Simulation summary

| Formula | Symmetry | Case | Functional | Remark | Result | expt. |
|---|---|---|---|---|---|---|
| AlSb (aluminium antimonide) | F$\bar{4}$3m, cubic | under uniaxial strain of -1.6% in the [110] direction | PET-MAD-S 1.6 (machine-learned potential) | - | lowest ω$_{opt}$(Γ) (< 0 if imaginary) 306.1 cm-1 | - |
| fluorite-type CoSi2 | Fm-3m | -0.8% biaxial strain in the (001) plane | PBEsol | - | ρ$_{calc}$ 5.129 g/cc; ⟨d$_{NN}$⟩ 2.296 Å; smallest first-neighbour distance of cobalt 2.296 Å; maximum first-shell bond length around cobalt 2.296 Å; ε$_{zz}$ (z normal to the (001) plane) 1.004 % | unstrained CoSi2 (cubic, Fm-3m): density = 4.95 g/cm³ |
| NbOsCo3Cu3 | P-4m2 | - | SevenNet-l3i5 (machine-learned potential) | - | Voigt–Reuss–Hill shear modulus 42.64 GPa; polycrystalline Young's modulus (Hill) 119.0 GPa; c$_{11}$ 232.1 GPa; c$_{12}$ 182.1 GPa; c$_{13}$ 167.0 GPa; c$_{33}$ 214.8 GPa | - |
| NaZn2Ge2 | I4/mmm | -1% uniaxial strain along [001] | PBEsol | - | mean strain normal to the load axis 0.271 % | - |
| Co$_{2}$PAs$_{2}$Cl | P2$_{1}$, monoclinic | [001]–[010] shear strain: +3.6% | PBEsol | - | ⟨d$_{NN}$⟩ 2.264 Å; smallest first-neighbour distance of arsenic 2.233 Å; maximum first-shell bond length around arsenic 2.606 Å | - |
| TiTa$_{8}$AlC$_{6}$ | P$\bar{6}$m2, hexagonal | [11$\bar{2}$0] axis strained by -3%, remaining dimensions unchanged | PBE | doubtful: the cells may differ in a second way, such as a distortion that only some of them made, so their differences needn't come from the stated change | ⟨d$_{NN}$⟩ 2.262 Å; smallest first-neighbour distance of titanium 2.916 Å | - |
| ordered CdS$_{0.5}$Se$_{0.5}$ | R3m, rhombohedral | [11$\bar{2}$0]–[0001] shear strain: +5.4% | PBEsol+D3(BJ) | - | theoretical bandgap energy 0.43 eV | - |
| Zr3GeO8 | Pmm2 | - | MACE-MPA-0 (machine-learned potential) | - | volume per atom 11.5 Å³ per atom | Zr3GeO8 (I-42m): volume = 10.91 Å³/atom (diffraction) |